Computed values

Formula & System & Functional & V/N [Å³/atom] & experimental value \\
\hline
CaC2-type YC2 & +1% [110] uniaxial strain & hybrid DFT (HSE06) & 13.9 & unstrained YC2 (I4/mmm): volume = 13.95 Å³/atom (diffraction) \\